Calculated properties

Crystal, Space group, System, Functional, Remark, Result, lab value
tetragonal YC2, -, +1% biaxial strain in the (100) plane, PBE, -, volume 14.2 Å³/atom, unstrained YC2 (I4/mmm): volume 13.95 Å³/atom (diffraction)
CdZn2S3, P3m1, -2.4% biaxial strain in the (0001) plane, PBEsol, -, computed band gap 1.22 eV, -
NaCl-type ScS, -, -, r2SCAN+SOC, -, density of states within about 0.2 eV of the Fermi level 0.515 states/eV per atom; mean Fermi velocity 7.468 10⁵ m/s, -
Ta2TiC3, P-3m1, +3% uniaxial strain along [0001], LDA, -, computed band gap 0.00 eV, -
orthorhombic MoWO6, Pmma, Pmma order with 33% unlike pairs, SCAN, doubtful: it includes the strain energy of another functional's geometry, energy relative to the Pmma order with 67% unlike pairs -0.386 meV/atom, -
orthorhombic AlCu2Ti3, Pmmn, +1.6% uniaxial strain along [010], r²SCAN, -, longest distance from Ti to its first shell of neighbours 3.025 Å, -
monoclinic Al2GaB3N6, Cm, -1.5% uniaxial strain along [100], PBEsol, -, "hole mass (harmonic mean over directions) 0.828 m_e; energy relative to the unstrained cell 2.610 meV/atom; uniaxial stress, positive in tension -6.727 GPa", -
orthorhombic WTiSi4, Amm2, -, PBEsol, -, lattice constant a 3.873 Å; lattice constant b 3.348 Å; lattice constant c 12.76 Å; density 6.908 g/cm³; mean distance to the nearest neighbour 2.554 Å; shortest distance from Ti to its first shell of neighbours 2.610 Å, -
monoclinic HgZn3Se4, Pm, "-1.5% biaxial strain in the (010) plane, other dimensions held", PBE+D3(BJ), -, computed band gap 0.63 eV, -
monoclinic Ru5Mo, Cm, -, LDA, -, computed band gap 0.00 eV, -
tetragonal Ba8As4OH2, I4/mmm, -, SevenNet-0 (machine-learned potential), -, volume 32.0 Å³/atom, -
PtInSn, Pmmn, -, PET-OMat-S (machine-learned potential), -, energy of formation -0.49 eV/atom, -
orthorhombic PVO4, Cmmm, -2.4% biaxial strain in the (001) plane, PBEsol, -, "density of states within about 0.4 eV of the Fermi level 0.329 states/eV per atom; largest spin moment on one atom 1.104 μB; energy relative to the unstrained cell 16.96 meV/atom; mean in-plane stress, positive in tension -13.72 GPa", "unstrained PVO4 (Cmcm): ordered moment 0.8 μB (for V, 2 K, neutron powder diffraction)"
orthorhombic K5PS4Cl2, Amm2, -, PBEsol, without LO-TO splitting, top optical phonon 535 cm-1, -
orthorhombic AlB2P3, Cmc21, at 16 GPa, LDA, -, computed band gap 0.00 eV, -
CsCl-type MgPd, Pm-3m, -, revPBE, -, volume 16.7 Å³/atom, volume 15.19 Å³/atom (diffraction)
Al3AsSb2, P3m1, -1% biaxial strain in the (10-10) plane, PBE+D3, -, computed band gap 0.39 eV, -
SnSeS, -, "freestanding sheet, +0.75% biaxial strain in its plane", HSE06@PBE, -, computed band gap 1.64 eV, -
BaNa2S2, P-3m1, -, PBE, -, computed smallest direct gap 2.919 eV, -
delafossite CuTaN2, R-3m, -, RPBE+U, doubtful, mean electron mass 0.43 m_e, -
hexagonal WTiCP, P-6m2, -, PBEsol, -, energy of formation -0.73 eV/atom, -
trigonal GaIn3Se4, P3m1, +2% biaxial strain in the (0001) plane, PBE+D3(BJ), doubtful: the gap is so narrow that the bands may be crossed or inverted, computed smallest direct gap 0.084 eV, -
monoclinic Mo4S5Se3, Cm, -3.6% biaxial strain in the (100) plane, vdW-DF2, doubtful, mean electron mass 0.69 m_e, -
RbLiTa2O6, Pmm2, +2% uniaxial strain along [100], GW (G0W0 from PBE), -, computed band gap 3.35 eV, -